{"formula": "O9P2Ti2", "sg": "No. 14", "case": "-0.8% [010] uniaxial strain", "xc": "HSE06", "cell volume per atom [Å³/atom]": 15.4, "experiment": "unstrained O9P2Ti2 (P-1): volume 14.88 Å³/atom (diffraction)"}
{"formula": "CdPd2", "sg": "No. 194", "xc": "PBEsol", "cell volume per atom [Å³/atom]": 16.0}
{"formula": "Hf2Cr3Fe", "sg": "R-3m", "xc": "PBEsol", "cell volume per atom [Å³/atom]": 14.0}
{"formula": "gray As", "sg": "R-3m", "case": "-2% uniaxial strain along [1-100]", "xc": "rVV10", "cell volume per atom [Å³/atom]": 23.8, "experiment": "unstrained As (R-3m): volume 21.53 Å³/atom (diffraction)"}
{"formula": "Cu2O2Sr", "sg": "No. 141", "case": "biaxial ε_∥ = +2%, (100) plane", "xc": "r²SCAN", "cell volume per atom [Å³/atom]": 15.0}
{"formula": "Be4ZnS5", "sg": "I-4m2", "xc": "r²SCAN", "cell volume per atom [Å³/atom]": 15.4}
{"formula": "BiInZr6", "sg": "No. 200", "xc": "PBEsol", "cell volume per atom [Å³/atom]": 22.0}
{"formula": "C3H12GaN", "sg": "R3m", "case": "at 4 GPa", "xc": "PET-MAD-S 1.6+D3(BJ) (machine-learned potential)", "cell volume per atom [Å³/atom]": 7.5, "experiment": "C3H12GaN (R3m) at ambient pressure: volume 9.78 Å³/atom (150 K, diffraction)"}
{"formula": "CrNbPt6", "sg": "No. 187", "xc": "MACE-MPA-0 (machine-learned potential)", "cell volume per atom [Å³/atom]": 15.5}
{"formula": "SSnTe", "sg": "No. 11", "xc": "r2SCAN+rVV10", "cell volume per atom [Å³/atom]": 28.3}
{"formula": "Ag2KSe2Tl", "sg": "No. 164", "xc": "PET-OMat-S (machine-learned potential)", "cell volume per atom [Å³/atom]": 28.0}
{"formula": "MoS6SnV", "sg": "No. 156", "case": "pressure: 4 GPa", "xc": "r2SCAN+rVV10", "cell volume per atom [Å³/atom]": 18.0}
{"formula": "C16Co3CrNO14", "sg": "P21/m", "case": "at 4 GPa", "xc": "r2SCAN+rVV10", "cell volume per atom [Å³/atom]": 12.5}
{"formula": "ScTa3", "sg": "No. 225", "xc": "HSE06", "cell volume per atom [Å³/atom]": 19.1}
{"formula": "Mn2Co21B6", "sg": "Fm-3m", "case": "+0.75% biaxial strain in the (001) plane", "xc": "PBEsol", "cell volume per atom [Å³/atom]": 9.4}
{"formula": "CaCoPtSi2", "sg": "No. 119", "xc": "SevenNet-0 (machine-learned potential)", "cell volume per atom [Å³/atom]": 16.2}
{"formula": "Ba2LaO6Ru", "sg": "No. 148", "case": "-1.6% [1-100] uniaxial strain", "xc": "HSE06", "cell volume per atom [Å³/atom]": 15.5, "experiment": "unstrained Ba2LaO6Ru (P-1): volume 15.59 Å³/atom (diffraction)"}
{"formula": "PbSbSc2", "sg": "No. 63", "xc": "OFR2", "cell volume per atom [Å³/atom]": 24.8}
{"formula": "MgO3Sn2", "sg": "No. 31", "case": "biaxial ε_∥ = +2%, (001) plane", "xc": "PET-OMAD-S (machine-learned potential)", "cell volume per atom [Å³/atom]": 19.1}
{"formula": "O9V4", "sg": "No. 62", "case": "+1% [010] uniaxial strain", "xc": "HISS", "cell volume per atom [Å³/atom]": 11.7, "experiment": "unstrained O9V4 (Pnma): volume 11.76 Å³/atom (diffraction)"}
{"formula": "Zr4Ti2BSb2", "sg": "Amm2", "case": "+1% biaxial strain in the (100) plane", "xc": "SevenNet-l3i5 (machine-learned potential)", "cell volume per atom [Å³/atom]": 19.5}
{"formula": "AuCaGa6", "sg": "No. 123", "xc": "rVV10", "cell volume per atom [Å³/atom]": 21.1}
{"formula": "Al2GeLaZn", "sg": "No. 107", "xc": "PBEsol", "cell volume per atom [Å³/atom]": 19.5}
{"formula": "RuO2", "sg": "P42/mnm", "case": "-3% biaxial strain in the (001) plane", "xc": "r²SCAN", "cell volume per atom [Å³/atom]": 10.0, "experiment": "unstrained RuO2 (P42/mnm): volume 10.46 Å³/atom (diffraction)"}
{"formula": "BeSb2Si", "sg": "No. 25", "xc": "PBEsol", "cell volume per atom [Å³/atom]": 24.2}
{"formula": "ruthenium tetraoxide (RuO4)", "sg": "No. 15", "case": "biaxial ε_∥ = -1%, (001) plane", "xc": "BEEF-vdW", "cell volume per atom [Å³/atom]": 17.8}
{"formula": "ZnGa2SnN4", "sg": "Pm", "xc": "LDA", "cell volume per atom [Å³/atom]": 12.1}
{"formula": "YAP (yttrium monoaluminate)", "case": "biaxial ε_∥ = +0.5%, (001) plane", "xc": "r²SCAN", "cell volume per atom [Å³/atom]": 10.2, "experiment": "unstrained YAlO3 (P63/mmc): volume 12.34 Å³/atom (diffraction)"}
{"formula": "Y6As2Sb3Bi", "sg": "C2/m", "case": "-1.5% biaxial strain in the (001) plane", "xc": "PBEsol", "cell volume per atom [Å³/atom]": 26.7}
{"formula": "NbMoCdC", "sg": "P-3m1", "xc": "MS0", "cell volume per atom [Å³/atom]": 15.0}
{"formula": "CaGe2NiSn", "sg": "No. 107", "xc": "PBEsol", "cell volume per atom [Å³/atom]": 19.7}
{"formula": "CsRbBr2Cl4", "sg": "R-3m", "xc": "PET-MAD-S 1.6 (machine-learned potential)", "cell volume per atom [Å³/atom]": 32.3}